{"compound": "zinc blende BAs", "system": "at 3 GPa", "method": "GGA-PBEsol", "cell volume per atom [A^3/atom]": 13, "experimental value": "BAs (F-43m) at ambient pressure: volume 13.63 Å³/atom (diffraction)"}
{"compound": "AuCu₂In", "space_group": "P-3m1, trigonal", "method": "GGA-PBEsol", "cell volume per atom [A^3/atom]": 16}
{"compound": "A15 Mo3Al", "space_group": "Pm-3n", "method": "GGA-PBE", "cell volume per atom [A^3/atom]": 15}
{"compound": "RbO", "space_group": "P6₃/mmc, hexagonal", "method": "PET-OMAD-S (machine-learned potential)", "cell volume per atom [A^3/atom]": 20}
{"compound": "HgBeS₂", "space_group": "R3m, rhombohedral", "method": "GGA-PBEsol", "cell volume per atom [A^3/atom]": 19}
{"compound": "LaZn₅", "space_group": "P6/mmm, hexagonal", "method": "GGA-PBEsol", "cell volume per atom [A^3/atom]": 17, "experimental value": "volume 18.36 Å³/atom (296 K, diffraction)"}
{"compound": "vacancy-ordered double perovskite Cs2TeCl6", "space_group": "Fm-3m", "method": "r2SCAN+rVV10", "cell volume per atom [A^3/atom]": 31, "experimental value": "volume 31.69 Å³/atom (diffraction)"}
{"compound": "In₂AlN₃", "space_group": "P-3m1, trigonal", "method": "GGA-PBEsol", "cell volume per atom [A^3/atom]": 11}
{"compound": "epsilon-TiH₂", "space_group": "I4/mmm, tetragonal", "method": "r²SCAN", "cell volume per atom [A^3/atom]": 7, "experimental value": "volume 7.25 Å³/atom (diffraction)"}
{"compound": "B3 BeSe", "method": "GFN1-xTB (tight binding)", "cell volume per atom [A^3/atom]": 17}
{"compound": "Mg₃Be", "space_group": "P6₃/mmc, hexagonal", "method": "GGA-PBEsol", "cell volume per atom [A^3/atom]": 18}
{"compound": "GaAlAs2", "space_group": "P3m1", "system": "at 2 GPa", "method": "PBEsol+D3(BJ)", "cell volume per atom [A^3/atom]": 22}
{"compound": "zinc blende BP", "system": "at 20 GPa", "method": "r²SCAN", "cell volume per atom [A^3/atom]": 11, "experimental value": "BP (F-43m) at ambient pressure: volume 11.77 Å³/atom (diffraction)"}
{"compound": "rutile SnO₂", "system": "+2.25% biaxial strain in the (001) plane", "method": "PET-MAD-S 1.6 (machine-learned potential)", "cell volume per atom [A^3/atom]": 12, "experimental value": "unstrained SnO2 (P42/mnm): volume 11.97 Å³/atom (diffraction)"}
{"compound": "HfSiSe", "space_group": "P4/nmm, tetragonal", "method": "r²SCAN", "cell volume per atom [A^3/atom]": 18, "experimental value": "volume 18.27 Å³/atom (diffraction)"}
{"compound": "CdMgS2", "space_group": "R3m", "method": "GGA-PBEsol", "cell volume per atom [A^3/atom]": 24}
{"compound": "Sc₂C", "space_group": "P-3m1, trigonal", "method": "GGA-PBE", "cell volume per atom [A^3/atom]": 18}
{"compound": "B2AsN", "space_group": "P-4m2", "method": "PBE+D3(BJ)", "cell volume per atom [A^3/atom]": 9}
{"compound": "MgZnO₂", "space_group": "R3m, rhombohedral", "method": "PBE+D3", "cell volume per atom [A^3/atom]": 12}
{"compound": "LuBi₂O₄Cl", "space_group": "P4/mmm, tetragonal", "method": "revTPSS", "remark": "doubtful: the result may have an error that comes from the set-up or the analysis", "cell volume per atom [A^3/atom]": 16, "experimental value": "volume 16.18 Å³/atom (diffraction)"}
{"compound": "In3PAsSb", "space_group": "Imm2", "method": "GGA-PBEsol", "cell volume per atom [A^3/atom]": 29}
{"compound": "Ta", "space_group": "Im-3m", "method": "MACE-MPA-0 (machine-learned potential)", "cell volume per atom [A^3/atom]": 18, "experimental value": "volume 18.06 Å³/atom (diffraction)"}
{"compound": "LiF", "space_group": "Fm-3m", "system": "+2% biaxial strain in the (111) plane", "method": "PET-MAD-S 1.6 (machine-learned potential)", "cell volume per atom [A^3/atom]": 8, "experimental value": "unstrained LiF (Fm-3m): volume 8.17 Å³/atom (diffraction)"}
{"compound": "fluorite-type PtGa₂", "method": "PET-OMAD-S (machine-learned potential)", "cell volume per atom [A^3/atom]": 17, "experimental value": "volume 17.21 Å³/atom (diffraction)"}